| Crystal | Symmetry | System | Theory | Remark | Result | expt. |
|---|---|---|---|---|---|---|
| SrZn2F6 | C2/m, no. 12 | (001) in-plane biaxial strain of +2.4%, no out-of-plane cell relaxation | r²SCAN | - | calculated lowest direct band-gap energy E_dir 5.373 eV | - |
| CaCu4Zn2 | I4/mmm, no. 139 | lattice parameters set to CaAg4Zn2 values | N12 | - | average DOS within approximately ±0.2 eV of the Fermi level 0.359 states/eV per atom | - |
| ordered GaTe0.5S2.5 | P1, no. 1 | - | r²SCAN | doubtful: two programs disagree under PBEsol | crystallographic density Dx 3.352 g cm⁻³; average nearest-neighbor distance ⟨dNN⟩ 2.281 angstrom; a-axis length 6.359 angstrom; mean bond length at the Ga site for 4-fold coordination 2.290 angstrom | - |
| ordered BaSr0.5Ca3.5Mg | I4mm, no. 107 | - | HSE06 | - | average DOS within approximately ±0.4 eV of the Fermi level 0.898 states/eV per atom | - |
| InGa5NP4As | R3 | - | PBEsol | - | K0 87 GPa | - |
| NaCN | Pnma | - | HSE06 | doubtful: two programs disagree under PBEsol | lowest optical phonon frequency at Γ (imaginary shown as negative) 34.11 cm⁻¹ | - |
| Sc3GaPb | Pm-3m, no. 221 | - | PBEsol | - | K0 59 GPa | - |
| TiV3NiZn | I4/mmm | - | r2SCAN+rVV10 | - | average DOS within approximately ±0.4 eV of the Fermi level 0.975 states/eV per atom | - |
| Rb2K2BeAsP | R3m, no. 160 | - | r²SCAN | - | a-axis length 5.696 angstrom; c 26.51 angstrom; crystallographic density Dx 2.435 g cm⁻³; average nearest-neighbor distance ⟨dNN⟩ 2.837 angstrom; smallest first-neighbour distance of phosphorus 1.980 angstrom; distance from phosphorus to the furthest atom in its first coordination sphere 1.980 angstrom | - |
| ordered RuGe0.25Si0.75 | R3, no. 146 | - | r²SCAN | - | formation energy -0.6 eV per atom | - |
| GeSi6C7 | R3m, no. 160 | - | HISS+SOC | - | calculated lowest direct band-gap energy E_dir 4.699 eV | - |
| ordered Ge0.5Si1.5C3 | Cm, no. 8 | at 5 gigapascals | HSEsol | - | calculated E_gap 0.0 eV | - |
| Pb4ZnS4Te | Imm2 | - | AM05 | - | calculated lowest direct band-gap energy E_dir 0.532 eV | - |
| Pt2CuAl | P4/mmm, no. 123 | - | PBEsol | - | product of resistivity and electron mean free path in the ab plane 24.39 10⁻¹⁶ Ω m²; c-axis resistivity–mean free path product 16.51 10⁻¹⁶ Ω m² | - |
| Ge2BiNbO6 | R3 | - | r2SCAN+rVV10 | - | lowest optical phonon frequency at Γ (imaginary shown as negative) 32.18 cm⁻¹ | - |
| Cd4SnSe2Te3 | R3m | - | HSE06 | - | average DOS within approximately ±0.2 eV of the Fermi level 0.123 states/eV per atom | - |
| Ca2AlBiO6 | I4/m, no. 87 | - | SevenNet-0 (machine-learned potential) | - | lowest optical phonon frequency at Γ (imaginary shown as negative) -152.4 cm⁻¹ | - |
| TiMo2Sb | Ama2 | - | PET-OMat-S (machine-learned potential) | - | lowest optical phonon frequency at Γ (imaginary shown as negative) 111.5 cm⁻¹ | - |
| CaPdSn | P4/nmm, no. 129 | - | PBEsol | - | lowest optical phonon frequency at Γ (imaginary shown as negative) 44.54 cm⁻¹ | - |
| Ag2AlAsS4 | P1, no. 1 | (001) plane strained biaxially by +0.8% | PET-MAD-S 1.6 (machine-learned potential) | - | lowest optical phonon frequency at Γ (imaginary shown as negative) 30.76 cm⁻¹ | - |
| chalcopyrite silver aluminum sulfide | - | - | mBEEF | - | volume per atom 21 A^3/atom | volume 20.80 Å³/atom (diffraction) |
| Cu2GaAl2 | P-3m1 | - | r²SCAN | - | e-ph resistivity at 300 K (I ∥ ab) 7.511 μΩ cm; ρph(300 K) along c 12.27 μΩ cm; electron-phonon coupling strength λ 0.336; electron mean free path at 300 K 14.68 nm | - |
| Li4CaAs2 | R-3m, no. 166 | - | GAM | - | harmonic mean of the directional hole effective masses 0.279 m_e | - |
| InScO3 | Imma | - | optB88-vdW | doubtful: it includes the strain energy of another functional's geometry | formation energy -2.7 eV per atom | - |